| compound | space group | system | method | remark | result | measured |
|---|---|---|---|---|---|---|
| tetragonal HgZnSnS4 | I-4 | under uniaxial strain of -4.5% in the [110] direction | DFT-PBEsol | - | volume 23.2 Å³/atom | - |
| orthorhombic CoAg | Fdd2 | - | EAM (force field) | - | bulk modulus 142 GPa | - |
| hexagonal-diamond Ge | P63/mmc | -0.8% biaxial strain parallel to (10-10) | DFT-PBEsol | doubtful: the k-mesh, or the interpolation on it, may be too coarse | lowest optical phonon at the zone centre (negative if imaginary) 47.46 cm⁻¹ | - |
| tetragonal ScNiO3 | P4mm | pressure: 4.5 GPa | PBE+D2 | - | computed band gap 0.00 eV | - |
| α-LiAlO2 | R-3m | +2.4% biaxial strain in the (0001) plane, other dimensions held | PET-MAD-S 1.6 (machine-learned potential) | - | energy relative to the unstrained cell 13.79 meV/atom; mean in-plane stress, positive in tension 11.00 GPa | - |
| monoclinic ordered Ga0.25Al0.75P0.25As0.75 | Cm | under uniaxial strain of +0.8% in the [010] direction | WC | doubtful | mean electron effective mass 0.37 m_e | - |
| orthorhombic Rb4YCoO5 | Cmcm | - | DFT-r2SCAN | - | computed gap between filled and empty bands at the mesh's k-points, which can be wider than the band gap (0 if under 0.1 eV) 1.06 eV | - |
| Zn6SeSTe4 | P3 | - | DFT-PBE | doubtful: it includes the strain energy of another functional's geometry | formation energy -0.53 eV/atom | - |
| orthorhombic NbNBr | Pmn21 | - | rev-vdW-DF2 | - | volume 21.3 Å³/atom | - |
| rock-salt RbF | Fm-3m | (110)-plane biaxial strain: -3%, cell clamped out of plane | PET-MAD-S 1.6 (machine-learned potential) | - | energy relative to the unstrained cell 10.24 meV/atom; mean in-plane stress, positive in tension -2.625 GPa | - |
| tetragonal ordered Ba0.5Sr0.5TiO3 | P4/mmm | under uniaxial strain of +0.5% in the [001] direction | PET-OMat-S (machine-learned potential) | - | energy relative to the unstrained cell 0.217 meV/atom; uniaxial stress, positive in tension 1.128 GPa | - |
| orthorhombic ordered In0.5Ga0.5Se0.5Te0.5 | Ima2 | -3.6% biaxial strain parallel to (001) | PET-OMat-S (machine-learned potential) | - | energy relative to the unstrained cell 11.84 meV/atom; mean in-plane stress, positive in tension -1.778 GPa | - |
| hexagonal TaMo2N3 | P-6m2 | - | PET-MAD-S 1.6 (machine-learned potential) | - | volume 10.3 Å³/atom | - |
| rhombohedral W4CoNi | R-3m | - | DFT-PBEsol | - | net magnetic moment 0.16 μB/atom | - |
| RuCo | P-3m1 | - | DFT-PBE | - | density 10.64 g/cm³; mean distance to the nearest neighbour 2.512 Å; lattice constant a 2.655 Å; lattice constant c 8.175 Å; mean distance from the Co site to its 12 nearest neighbours 2.583 Å | - |
| GaSBr | - | sheet | DFT-r2SCAN | - | computed band gap 1.83 eV | - |
| orthorhombic ordered WGe0.5Si1.5 | Amm2 | (100)-plane biaxial strain: +3%, cell clamped out of plane | DFT-PBE | - | density of states within about 0.2 eV of the Fermi level 0.179 states/eV per atom; energy relative to the unstrained cell 39.54 meV/atom; mean in-plane stress, positive in tension 13.63 GPa | - |
| PbMg4SeTe4 | R3m | - | DFT-r2SCAN | - | formation energy -0.95 eV/atom | - |
| rhombohedral ordered AlP0.4As0.6 | R3m | - | DFT-PBE | - | hole mass (harmonic mean over directions) 0.282 m_e; shear modulus (Hill average) 42.60 GPa; Young's modulus (Hill average) 107.0 GPa; elastic constant C11 137.8 GPa; elastic constant C12 45.01 GPa | - |
| Pb3Tl2O5F2 | I4/mmm | - | DFT-PBEsol | - | volume 16.7 Å³/atom | - |
| tetragonal ordered W0.5Mo0.5O3 | P4mm | +1% biaxial strain parallel to (001) | DFT-PBEsol | - | volume 14.1 Å³/atom | - |
| ZrSi3O8 | C2 | - | DFT-PBEsol | - | volume 18.0 Å³/atom | - |
| rhombohedral Na3SbSeS3 | R3m | -0.75% biaxial strain parallel to (0001) | DFT (LDA) | - | hole mass (harmonic mean over directions) 0.870 m_e | - |
| cubic Mg23Eu6B | Fm-3m | - | PBE+U | - | formation energy -0.02 eV/atom | - |
| AlCl3 | R-3 | on the lattice of FeCl3 | rVV10 | - | mean distance to the nearest neighbour 2.362 Å; mean distance from the Al site to its 6 nearest neighbours 2.364 Å | - |
| Ir2Mn4O9 | P-3c1 | - | PBE+U | - | net magnetic moment 1.07 μB/atom | - |
| kagome LuMn6Sn6 | P6/mmm | - | DFT (LDA) | - | density of states within about 0.4 eV of the Fermi level 0.674 states/eV per atom; spin polarisation near the Fermi level -8.11 %; largest spin moment on one atom 2.173 μB | ordered moment = 2.14 μB (for Mn, 2 K, neutron diffraction) |
| rhombohedral GeVCSn | R3m | - | rev-vdW-DF2 | - | density of states within about 0.2 eV of the Fermi level 0.584 states/eV per atom; mean Fermi velocity 5.168 10⁵ m/s | - |
| Fe4CoPt2Ni | Amm2 | +3.6% shear strain between [001] and [010] | PET-OMat-S (machine-learned potential) | - | energy relative to the unstrained cell 5.991 meV/atom; shear stress 4.505 GPa | - |
| 3C-SiC | F-43m | - | DFT-PBEsol | doubtful: it includes the strain energy of another functional's geometry | formation energy -0.27 eV/atom | formation enthalpy = -0.338 eV/atom (β, cubic, 298 K) |
| rhombohedral InScZnO4 | R3m | - | RPBE | - | mean electron effective mass 0.29 m_e | - |
| trigonal ordered Sc0.25In0.75N | P3m1 | +1.6% biaxial strain parallel to (0001) | PET-MAD-S 1.6 (machine-learned potential) | - | energy relative to the unstrained cell 5.207 meV/atom; mean in-plane stress, positive in tension 3.366 GPa | - |